Simulation summary

GGA-PBE run on KScFe2O4 (P4/mmm, No. 123) finished: N(E) within ~0.2 eV of E_F = 0.426 states/eV per atom, spin polarisation in the vicinity of the Fermi level = -57.23 %, largest local magnetic moment (spin contribution) = 2.816 μB
LDA run on LaTaO4 (P-4m2, No. 115), lattice fixed to that of YTaO4 finished: theoretical band gap = 1.34 eV
GGA-PBE run on Mn2PdNiSb2 (P-62m, No. 189) finished: N(E) within ~0.4 eV of E_F = 0.647 states/eV per atom, spin polarisation in the vicinity of the Fermi level = -26.64 %, largest local magnetic moment (spin contribution) = 3.525 μB
GGA-PBE run on In3P2As (I-4m2, No. 119) finished: hole effective mass (harmonic mean over directions) = 0.068 m0
GGA-PBE run on RuCoNiSi6 (P3m1, No. 156), 4.5 GPa finished: N(E) within ~0.2 eV of E_F = 0.361 states/eV per atom
GGA-PBEsol run on Sr3Al3Si2TaO14 (P321, No. 150), lattice fixed to that of Sr3Ga3Si2TaO14 finished: VRH shear modulus G = 50.34 GPa, VRH Young's modulus = 127.2 GPa, C11 = 142.5 GPa, C12 = 53.72 GPa, C13 = 58.74 GPa
GGA-PBE run on InBSb2 (P-4m2, No. 115), (001)-plane biaxial strain: +1% finished: energy relative to the unstrained structure = 1.365 meV atom⁻¹, average in-plane stress (tensile positive) = 0.812 GPa
rVV10 run on TaVCN (Pmm2, No. 25) finished: volume per atom = 10.4 A^3/atom
MACE-MPA-0 (machine-learned potential) run on InGaO3 (R-3), +0.8% biaxial strain in the (0001) plane finished: volume per atom = 11.7 A^3/atom; vs experiment: unstrained InGaO3 (P63/mmc): volume = 11.42 Å³/atom (diffraction)
PET-OMAD-S (machine-learned potential) run on Lu2Ni12P7 (P-6, No. 174), (0001)-plane biaxial strain: +3% finished: energy relative to the unstrained structure = 16.08 meV atom⁻¹, average in-plane stress (tensile positive) = 6.757 GPa
HSE03 run on K6Si2O7 (P21/c, No. 14), (100)-plane biaxial strain: +4.5% finished: theoretical band gap = 4.67 eV
r²SCAN run on Ca3BaS (Pm-3m) (remark: doubtful: it includes the strain energy of another functional's geometry) finished: enthalpy of formation = -0.73 eV/atom
GGA-PBEsol run on HfSnGeSiS8 (P2, No. 3) finished: crystallographic density D_x = 4.642 g/cm^3, mean nearest-neighbor separation = 2.266 Å, lattice parameter a = 5.753 Å, b-axis length = 14.10 Å, length of lattice vector c = 5.774 Å, cell angle beta (conventional cell) = 91.91 degrees
SevenNet-l3i5 (machine-learned potential) run on NiSi2 (Fm-3m), +2% biaxial strain in the (111) plane finished: volume per atom = 13.5 A^3/atom; vs experiment: unstrained NiSi2 (Fm-3m): volume = 13.17 Å³/atom (diffraction)
GGA-PBE run on Hf2WNb2N5 (Immm, No. 71) (remark: doubtful: it includes the strain energy of another functional's geometry) finished: enthalpy of formation = -1.01 eV/atom
r²SCAN run on Hf4ZrNbN6 (P3m1, No. 156), (0001)-plane biaxial strain: -3% finished: strain perpendicular to the (0001) plane = 2.645 %